Simulation summary

Within r²SCAN, the (1-12) surface of Bi8In3Nb4MoO28 [P1] (remark: may be polar) is found to have a surface energy σ of 0.75 J m-2. Within r²SCAN, InZr₃N₂ [P6₃/mmc] is found to have a formation energy from the elements of -1.45 eV per atom. ScZr₄Te₈ [R-3m] was studied in r2SCAN+rVV10, where its density equals 6.25 g cm⁻³, its energy relative to competing phases equals 23 meV/atom, its E_coh equals 4.83 eV per atom and its density of states at the Fermi energy equals 0.47 per eV per atom. Within r2SCAN+rVV10, CuGa₅Se₈ [P-42m] is found to have a bulk modulus B of 49 GPa. Within r2SCAN+rVV10, the (011) surface of GeI2Cl [C2/m] is found to have a surface energy σ of 0.11 J m-2. Sm₃WO₇ [C222₁] was studied in r²SCAN, where its bulk modulus B equals 126 GPa. Within r²SCAN, Ni₃RhSi₄ [Pm] is found to have a room-temperature resistivity of 37.5 μΩ·cm. La₆GeSb₂ [Amm2] was studied in r2SCAN+rVV10, where its net spin moment equals 0.22 μB/atom. the (102) SrCdO₂ surface [Pnma] was studied in r²SCAN, where its surface energy σ equals 0.97 J m-2. LiIn [Fd-3m] was studied in PBEsol, where its formation energy from the elements equals -0.30 eV per atom. the (107) La₃Pd₄Ge₄ surface [Immm] was studied in r²SCAN, where its work function equals 3.67 eV. GaTaO₄ [Pnc2] was studied in G0W0 from r2SCAN (with r2SCAN's spin-orbit coupling added), where its calculated smallest direct gap from G0W0 with spin-orbit coupling equals 5.62 eV and its calculated ΔEg (direct minus fundamental, SOC-corrected G0W0) equals 0.12 eV. Within r²SCAN, the (10-2) BaPd₂S₄ surface [P2₁/m] is found to have a surface energy σ of 0.65 J m-2. A neutral N vacancy (VN) in LaHf₄N₆ [Cmcm] was studied in r²SCAN, where its change in total supercell magnetisation on introducing a vacancy equals 0.00 μB. Within r²SCAN, Y₄Ag [I4/m] is found to have a calculated band gap Eg of 0.00 eV. Within r²SCAN, the (0001) Cu₄BiP₁₀ surface [R3m] is found to have a r2SCAN-calculated energy of nondissociative adsorption of CH₄ of -0.10 eV. Within r2SCANh, ordered CuIn₀.₈₇₅Al₀.₁₂₅SeS [C2] is found to have a net spin moment of 0.00 μB/atom. α-Ta₂C (face: (0 0 1)) was studied in LDA, where its minimum surface energy among terminations of the (001) plane equals 3.21 J m-2 and its work function of the most stable (001) termination equals 5.02 eV. Zr₃GeO₈ [I-42m] was studied in r2SCAN+rVV10, where its volume per atom equals 10.9 Å³/atom. Measurements on Zr3GeO8 (I-42m) find a volume of 10.91 Å³/atom (diffraction). Within r²SCAN, the (001) Sm₂CoGa₈ surface [P4/mmm] (no spin) is found to have a surface energy σ of 0.73 J m-2. β-SnF2 [P212121] was studied in HSE06, where its calculated band gap Eg equals 4.23 eV. Pr₂Mo₃O₁₂ [C2/c] was studied in HSE06 (remark: 4f levels left out), where its calculated Eg (direct) equals 5.17 eV. BaSn₃S₄ [Pm] was studied in r2SCAN+rVV10, with faces that a learned potential relaxed and DFT didn't, where its formation energy of a 5 nm nanoparticle from MLIP-relaxed slabs (no DFT relaxation) equals -0.886 eV per atom. Ti2Mo2C3 [C2/m] was studied in r²SCAN, where its shear modulus G equals 157 GPa and its Young's modulus E equals 385 GPa. Within r²SCAN, the O self-interstitial (Oᵢ) in Zn₂Co₃O₈ [P6₃mc] is found to have a single-atom oxygen binding energy in the host of -1.34 eV, a partial atomic volume of a single added O atom of 6.1 Å³, a change in total magnetic moment of the cell on adding one O atom of 0.00 μB and a magnitude of the relaxation volume of a single O interstitial of 6.13 Å³. Within r²SCAN, Tb3NiSi2 [Pnma] is found to have a formation energy from the elements of -0.81 eV per atom. Within PBEsol, TiTa₈ [I4/mmm] is found to have a density of 15.77 g cm⁻³, an energy relative to competing phases of 23 meV/atom and a density of states at the Fermi energy of 1.50 per eV per atom. hexagonal Na₂CO₃ was studied in HSE06, where its calculated band gap Eg equals 5.13 eV. ordered Hf₀.₂₅Zr₀.₇₅ [P-6m2] was studied in r²SCAN, where its calculated band gap Eg equals 0.00 eV. the (110) CdBeTe₂ surface [I-42d] was studied in r2SCAN+rVV10, where its surface energy σ equals 0.45 J m-2. Ta₅Al₃C [P6₃/mcm] (compare: mixture) was studied in LDA, where its V0 (LDA) equals 14.89 Å³/atom and its LDA formation energy equals -0.363 eV per atom. KAgO [I4/mmm] was studied in HSE06, where its calculated band gap Eg equals 2.97 eV.